{"compound": "cubic zinc monoxide", "space_group": "F4̄3m, #216", "system": "Ta atom occupying a Zn lattice site (TaZn), substituted fraction x = 1/16", "measured": "undoped ZnO (zinc blende, F-43m): band gap 3.27 eV", "method": "r2SCAN+D3(BJ)", "calculated maximum gap around the Fermi energy [eV]": 1.087, "calculated gap between the highest occupied and lowest unoccupied levels [eV]": 0.000}
{"compound": "trigonal V₂W₂S₇Se", "space_group": "P3m1, #156", "system": "neutral vacant vanadium site (Va_V) (next to 6 S), supercell of 36 atoms", "method": "DFT (PBEsol)", "electronic density of states near the Fermi level (within about 0.4 eV) [states/eV per atom]": 0.263, "maximum local spin moment [μ_B]": 0.889}
{"compound": "monoclinic ordered TiTe₂.₅Se₀.₅", "space_group": "Pm, #6", "method": "r2SCAN+D3(BJ)", "density [g/cm³]": 6.498, "nearest-neighbor distance averaged over all atoms [Å]": 2.731, "a-axis lattice constant [Å]": 5.745, "length of lattice vector b [Å]": 3.709, "lattice parameter c [Å]": 9.902, "interaxial angle β in the conventional cell [deg]": 100.2}
{"compound": "CaIrO3-type magnesium metagermanate", "system": "Ti atom occupying a Mg lattice site (TiMg), substituted fraction x = 1/6", "method": "r2SCAN+D3(BJ)-ATM", "remark": "doubtful: the moment doesn't fit the electron count, so bands are partly filled on this k-mesh", "total magnetization of the cell [μ_B]": 1.737, "maximum local spin moment [μ_B]": 1.244}
{"compound": "tetragonal indium monobismuthide", "space_group": "P4/nmm, #129", "method": "vdW-DF3-opt1", "electronic density of states near the Fermi level (within about 0.4 eV) [states/eV per atom]": 0.318}
{"compound": "tetragonal Sn₃Te", "space_group": "P4/mmm, #123", "system": "Pb atom occupying a Sn lattice site (PbSn) (next to 4 Sn and 2 Te), substituted fraction x = 1/24", "method": "DFT (PBEsol)", "substitutional energy [eV]": 0.12}
{"compound": "BiSb2Te4", "space_group": "R-3m", "system": "neutral Te vacancy (6-fold site), 28-atom cell", "method": "r2SCAN meta-GGA", "electronic density of states near the Fermi level (within about 0.4 eV) [states/eV per atom]": 0.174}
{"compound": "Ti3TaIn2", "space_group": "P4/mmm", "method": "r2SCAN+SOC", "atomic volume [Å³ per atom]": 18.5}
{"compound": "trigonal Sn₂Pb₄SeTe₅", "space_group": "P3m1, #156", "system": "Ge atom occupying a Pb lattice site (GePb) (site 4 of 4), substituted fraction x = 1/12", "method": "HSE06 hybrid DFT", "calculated maximum gap around the Fermi energy [eV]": 0.892, "calculated gap between the highest occupied and lowest unoccupied levels [eV]": 0.892}
{"compound": "tetragonal zirconium orthogermanate", "space_group": "I4₁/amd, #141", "measured": "ZrGeO4 (I41/a): bulk modulus 238 GPa (high-pressure angle-dispersive powder X-ray diffraction)", "method": "DFT (PBEsol)", "bulk modulus [GPa]": 205}
{"compound": "monoclinic BiSn₂Sb₃Te₈", "space_group": "Cm, #8", "system": "neutral vacant Sb site (VSb) (site 2 of 3), 42-atom supercell, referenced to the pure elements", "method": "r2SCAN+rVV10", "remark": "doubtful", "defect formation enthalpy ΔH_f [eV]": 1.06}
{"compound": "CsCdVCl6", "space_group": "P312", "system": "neutral Cl interstitial, 27-atom cell", "method": "r2SCAN meta-GGA", "total magnetization of the cell [μ_B]": 5, "maximum local spin moment [μ_B]": 1.762}